DFT results

## LuAsO₃ (space group R3̄c)
DFT-LDA results
remark: doubtful: it includes the strain energy of another functional's geometry
energy of formation: -2.25 eV per atom

## TiTa₂CN₂ (space group P6̄m2)
r²SCAN results
energy of formation: -1.08 eV per atom

## Rh3Cu (space group P-6m2)
PET-OMAD-S (machine-learned potential) results
energy of formation: 0.05 eV per atom

## Ta-Rh-Co-Al compound TaRhCoAl (space group P4mm)
GGA-PBEsol results
energy of formation: -0.60 eV per atom

## YTiSn (space group P4/nmm)
DFT-LDA results
energy of formation: -0.61 eV per atom

## yttrium scandium aluminum nitride YScAl₂N₄ (space group R3̄m)
PET-OMAD-S (machine-learned potential) results
energy of formation: -1.52 eV per atom

## Ta-W compound TaW₇ (space group Im3̄m)
GGA-PBEsol results
energy of formation: -0.05 eV per atom

## 2H-ZnSe
optB88-vdW results
energy of formation: -0.67 eV per atom
experiment: ZnSe (zincblende, F-43m): formation enthalpy = -163.2 kJ/mol, or -0.8457 eV/atom (300 K)

## lanthanum boride LaB₆ (space group Pm3̄m)
GGA-PBEsol results
energy of formation: -0.56 eV per atom
experiment: formation enthalpy = -400.4 kJ/mol (298 K, solution calorimetry in Pt)

## CsCl-type MgY
GGA-PBE results
energy of formation: -0.11 eV per atom
experiment: formation enthalpy = -25.2 kJ/mol, or -0.1306 eV/atom (powder)

## HgCd₂SSe₂ (space group I4̄m2)
PW91 results
remark: doubtful: it includes the strain energy of another functional's geometry
energy of formation: -0.50 eV per atom

## IrRuGeSi (space group P4mm)
r2SCAN+SOC results
energy of formation: -0.26 eV per atom

## zirconium tantalum carbide ZrTaC₂ (space group P4/mmm)
PET-OMAD-S (machine-learned potential) results
energy of formation: -0.85 eV per atom

## vanadium molybdenum silicide VMoSi (space group F4̄3m)
PET-OMat-S (machine-learned potential) results
energy of formation: 0.43 eV per atom

## scandium lithium germanide ScLiGe (space group P6₃mc)
SevenNet-l3i5 (machine-learned potential) results
remark: doubtful
energy of formation: -0.64 eV per atom

## potassium indium selenide KInSe₂ (space group I4/mcm)
PET-OMAD-S (machine-learned potential) results
energy of formation: -0.89 eV per atom

## PtGeO2 (space group R-3m)
TPSS results
remark: doubtful: it includes the strain energy of another functional's geometry
energy of formation: -0.66 eV per atom

## SrLaBi (space group Imm2)
SevenNet-0 (machine-learned potential) results
energy of formation: -0.71 eV per atom

## GaBP₂ (space group R3m)
PET-OMAD-S (machine-learned potential) results
energy of formation: -0.17 eV per atom

## lutetium vanadium sulfide LuVS₄ (space group I4₁/amd)
GGA-PBEsol results
energy of formation: -1.17 eV per atom

## perovskite MgKF₃ (space group Pm3̄m)
PET-MAD-S 1.6+D3(BJ) (machine-learned potential) results
energy of formation: -3.65 eV per atom

## NbHf₂C₂N (space group P3m1)
PET-OMAD-S (machine-learned potential) results
energy of formation: -1.19 eV per atom

## ordered Sc₀.₅In₀.₅N (space group P3m1)
MS2 results
remark: doubtful: it includes the strain energy of another functional's geometry
energy of formation: -0.83 eV per atom

## In3P2As (space group I-4m2)
r²SCAN results
energy of formation: -0.37 eV per atom